Simulation summary

Task: estimate the GLLB-SC result for a 2D form of Ge₂PBr in Pmn2₁ (2L).
Answer: calculated lowest direct bandgap 1.883 eV

Q: What does HSE06 give for a sheet of Bi2Se2Te?
A: The calculated largest eigenvalue gap in the neighborhood of the Fermi level is 1.581 eV and the calculated E_LUMO − E_HOMO is 1.581 eV.

Q: What does WC give for a (0001) film of Fe3Ni2 (about 8 Å thick ({111} on the underlying cubic axes), with Mo for the outermost Fe) (remark: doubtful)?
A: The density of states within about 0.2 eV of the Fermi energy is 1.146 states/eV per atom, the spin polarization around the Fermi energy is -16.74 % and the largest local magnetic moment (spin contribution) is 2.397 Bohr magnetons.

Q: What does PBE give for a Ti₃Nb₂N₅(110) slab in I4/mmm (film 6.4 angstroms in thickness)?
A: The density of states within about 0.2 eV of the Fermi energy is 0.472 states/eV per atom.

Q: What does PBE give for an In₅P₄As(100) slab in Imm2 (film 8.5 angstroms in thickness)?
A: The calculated lowest direct bandgap is 1.124 eV.

Task: estimate the r2SCAN+SOC result for MoAl₅ in C2/c.
Answer: density of states within about 0.4 eV of the Fermi energy 0.234 states/eV per atom

Task: estimate the PBEsol result for a GeSi₂N₄(010) slab in P2₁/m (film 5.9 angstroms in thickness).
Answer: calculated lowest direct bandgap 1.680 eV

Task: estimate the PBEsol result for cubic Rb₂Se.
Answer: calculated band gap 1.8 eV

Task: estimate the PBEsol result for a neutral Sb vacancy defect (next to 2 Ga and 2 In) in GaIn₃Sb₄ in Amm2 (pure-element reservoirs, 32-atom supercell).
Answer: defect formation energy 2.4 eV

Task: estimate the PBEsol result for the (001) surface of HfO2 in Pbca (5.0 Å film).
Answer: surface formation energy 1.7 J m⁻²

Task: estimate the PBE+D3(BJ) result for a Hg₂SeTe(11-20) slab in P3m1 (film 6.6 angstroms in thickness).
Answer: electron affinity 4.1 eV

Task: estimate the PBEsol result for a FeCo₃(110) slab in Pmmm (film 6.0 angstroms in thickness).
Answer: vacuum work function 5.1 eV

Q: What does r2SCAN give for a film, in (111) orientation, of Cu (approx. thickness 10 Å, Ni instead of the outermost Cu) (remark: doubtful)?
A: The vacuum work function is 4.8 eV.

Task: estimate the PBE result for the (100) surface of Ti5NbN6 in C2/m (13.5 Å film) (remark: doubtful: it includes the strain energy of another functional's geometry).
Answer: surface formation energy 2.7 J m⁻²

Q: What does PBEsol give for a NiHg₂CdPb₂(11-20) slab in R-3m (film 4.6 angstroms in thickness)?
A: The surface formation energy is 0.6 J m⁻².

Q: What does RPBE give for an alpha-quartz SiO₂(0001) slab (film 9.2 angstroms in thickness)?
A: The calculated lowest direct bandgap is 3.801 eV.
In experiments on bulk SiO2 (P42/mnm), the optical gap is 8.75 eV (single crystal, 290 K, optical absorption threshold).